Q: What does rMS-RPBEl give for CdHgBi₂As₂ [#6]?
A: The volume is 27.0 Å³ per atom.

Q: What does r2SCAN+D3(BJ) give for Zn2HgSe2Te [Cm]?
A: The volume is 26.2 Å³ per atom.

In experiments on NaMgPO4 (P212121) at ambient pressure, the volume is 10.93 Å³/atom (diffraction).
Q: What does SCAN+rVV10 give for NaMgPO₄ [#82] (pressurized to 20 GPa)?
A: The volume is 10.8 Å³ per atom.

Q: What does PET-OMAD-S (machine-learned potential) give for CuGe₄S₂Se₃ [#160]?
A: The volume is 19.3 Å³ per atom.

Task: estimate the rVV10 result for Pt₂Se₃Te [#156] (uniaxial [11̄00] strain of +2%).
Answer: volume 23.0 Å³ per atom

Q: What does SevenNet-0 (machine-learned potential) give for Ca₂NI [#194] (pressurized to 1 GPa)?
A: The volume is 22.9 Å³ per atom.

Q: What does r2SCAN give for IrCuSn₄ [#123]?
A: The volume is 21.7 Å³ per atom.

Task: estimate the HSE06 result for LaAgO₂ [#194].
Answer: volume 19.4 Å³ per atom

Task: estimate the PET-OMAD-S+D3(BJ) (machine-learned potential) result for TeS₂ [#5] ((100) plane strained biaxially by +2.4%) (remark: doubtful: it relaxed to a cell whose proportions differ from the given one's by over 8%).
Answer: volume 22.4 Å³ per atom

Task: estimate the HSE06 result for CaAuZn₃ [#107].
Answer: volume 19.9 Å³ per atom

Task: estimate the LDA result for KNa₄F₅ [#166].
Answer: volume 12.3 Å³ per atom

Q: What does HSE06 give for CaZn3Se3Te [R3m]?
A: The volume is 27.5 Å³ per atom.

Task: estimate the Stillinger-Weber (force field) result for CdHg₂ZnTe₄ [#115] ((110) plane strained biaxially by -2%).
Answer: volume 31.8 Å³ per atom

Task: estimate the PBEsol result for Cd₄SSeTe₂ [#160].
Answer: volume 30.1 Å³ per atom

Task: estimate the GFN1-xTB (tight binding) result for Sn₂GeSi [#42] ((100) plane strained biaxially by -1%) (remark: doubtful: it relaxed to a cell whose proportions differ from the given one's by over 8%).
Answer: volume 28.0 Å³ per atom

Q: What does rVV10 give for YBr₂Cl [#1]?
A: The volume is 33.0 Å³ per atom.